Computed values

| compound | space group | system | measured | functional | remark | result |
|---|---|---|---|---|---|---|
| Fe6Co5Ni | Cmmm | - | - | LDA | - | net spin moment 2.1 μ_B/atom |
| CsCl-type CsAu | - | +2% [110] uniaxial strain, lateral dimensions fixed | - | PBE | - | energy difference ΔE with respect to the unstrained lattice 0.907 meV/atom; stress along the uniaxial loading direction (positive for tension) 0.338 GPa |
| ordered AlAs0.75Sb0.25 | No. 8 | -0.5% biaxial strain parallel to (010) | - | PBE | - | volume 25 Å³ per atom |
| NbRu2Al | No. 123 | +2.25% shear, axes [110] and [001] | - | PET-OMAD-S (machine-learned potential) | - | energy difference ΔE with respect to the unstrained lattice 2.395 meV/atom; shearing stress (τ) 2.374 GPa |
| Ru5Si3 | No. 55 | +2.4% uniaxial deformation along [001] | - | LDA (VWN) | - | DOS near EF (about ±0.4 eV) 0.714 states/eV per atom |
| ZrNb2MoN4 | No. 8 | +2% biaxial strain parallel to (100) | - | r²SCAN | - | DOS near EF (about ±0.2 eV) 0.244 states/eV per atom; energy difference ΔE with respect to the unstrained lattice 12.98 meV/atom; mean in-plane stress (negative in compression) 9.486 GPa |
| SbO2 | No. 136 | - | Sb2O4 (cervantite, Pna21): formation enthalpy -907.5 kJ/mol (298.15 K) | LAK | - | heat of formation -1.4 eV/atom |
| ordered In0.5Ga0.5NbS2Se2 | - | freestanding sheet | - | PBE | - | avg. NN distance rNN 2.450 angstrom; thickness between the outermost atoms 3.202 angstrom; a 7.263 angstrom; b 13.41 angstrom; mean distance d_avg of the 6 nearest atoms from the Ga site 2.691 angstrom |
| BiTaSe4 | No. 65 | - | - | PET-MAD-S 1.6 (machine-learned potential) | - | heat of formation -0.4 eV/atom |
| wurtzite SiGe | P63mc | - | - | GFN1-xTB (tight binding) | - | volume 23 Å³ per atom |
| cristobalite-type BPO4 | - | +0.5% uniaxial deformation along [100] | unstrained BPO4 (I-4): volume 10.38 Å³/atom (diffraction) | MACE-MPA-0 (machine-learned potential) | - | volume 11 Å³ per atom |
| FeI2 | - | freestanding sheet, εxx = +2%, other strain components zero, x ∥ shortest lattice vector | - | PBEsol | - | net spin moment 1.3 μ_B/atom |
| LaTiAl2O6 | No. 164 | - | - | SevenNet-0 (machine-learned potential) | without LO-TO splitting | highest Γ-point phonon frequency 678 cm⁻¹ |
| ordered Hf0.25Ti0.75O2 | No. 71 | -1% uniaxial deformation along [010] | - | PBE | - | energy difference ΔE with respect to the unstrained lattice 1.438 meV/atom; stress along the uniaxial loading direction (positive for tension) -3.930 GPa |
| Au3Ag2 | No. 164 | - | - | SevenNet-0 (machine-learned potential) | - | heat of formation 0.1 eV/atom |
| KAgSeO6 | No. 149 | at p = 12 GPa | - | PBEsol+D3(BJ) | - | calculated minimum direct band gap 0.994 eV |
| ordered Zr0.25Ti0.75O2 | No. 21 | +1% uniaxial deformation along [010] | - | r2SCAN+rVV10 | - | effective mass of electrons 0.71 m0 |
| CsO3Cl | No. 62 | - | - | r²SCAN | doubtful | effective mass of electrons 2.41 m0 |
| YTaO4 | No. 119 | - | YTaO4 (P2/c): volume 12.21 Å³/atom (diffraction) | SevenNet-l3i5 (machine-learned potential) | - | volume 15 Å³ per atom |
| In7AlP6Sb2 | Pm | - | - | PBEsol | - | heat of formation -0.2 eV/atom |
| Bi2MnAlO6 | Amm2 | - | - | CHGNet 0.3.0 (machine-learned potential) | - | volume 12 Å³ per atom |
| YAlN2 | No. 166 | - | - | SCAN | - | effective mass of electrons 0.33 m0 |
| ordered Hf0.75Ti0.25O2 | No. 38 | - | - | PBEsol | - | volume 11 Å³ per atom |
| ordered W0.25Mo0.75S0.75Te1.25 | No. 6 | - | - | GW (G₀W₀@PBE) | - | calculated minimum direct band gap 1.324 eV |
| GeTe | No. 62 | - | GeTe (R3m): shear modulus 23.4 GPa (ultrasonic pulse-echo time of flight), Young's modulus 50.9 GPa (resonant ultrasound spectroscopy at room temperature), Poisson's ratio 0.27 (resonant ultrasound spectroscopy at room temperature) | rev-vdW-DF2 | - | Hill shear modulus 25.84 GPa; isotropic Young's modulus in the Voigt–Reuss–Hill (VRH) scheme 59.60 GPa; polycrystalline Poisson's ratio ν (Hill average) 0.153 |
| GdScIr4 | F-43m | - | - | PBE | - | DOS near EF (about ±0.2 eV) 0.633 states/eV per atom; electron spin polarization in an energy window around EF 3.14 %; max. atomic spin moment ms 6.955 μ_B |
| zinc-blende SnC | F-43m | - | - | LDA | - | calculated energy band gap 0.9 eV |
| ordered VSi1.5Ge0.5 | No. 38 | - | - | PET-OMAD-S (machine-learned potential) | - | Hill shear modulus 120.7 GPa; isotropic Young's modulus in the Voigt–Reuss–Hill (VRH) scheme 291.9 GPa; polycrystalline Poisson's ratio ν (Hill average) 0.209; longitudinal wave velocity of the polycrystalline aggregate 7.699 km/s; polycrystalline transverse sound velocity 4.668 km/s; θD^el 654.3 K |
| Mo2VN3 | No. 164 | at p = 1.5 GPa | - | PBEsol | - | volume 9 Å³ per atom |
| tetragonal SnO | - | -2.4% biaxial strain parallel to (001) | - | PBE+D3 | - | DOS near EF (about ±0.2 eV) 0.045 states/eV per atom; energy difference ΔE with respect to the unstrained lattice 10.84 meV/atom; mean in-plane stress (negative in compression) -4.042 GPa |
| GeSi6C7 | No. 160 | -0.5% uniaxial deformation along [11-20] | - | PBE | - | length of lattice vector c 53.58 angstrom; density 3.605 g/cc; avg. NN distance rNN 1.900 angstrom; shortest center-to-vertex distance in the C coordination polyhedron 1.882 angstrom; maximum first-shell C–neighbour separation r_max 2.003 angstrom; mean ε_trans 0.072 % |
| CdSnSe2 | P4/nmm | - | - | rev-vdW-DF2 | - | volume 33 Å³ per atom |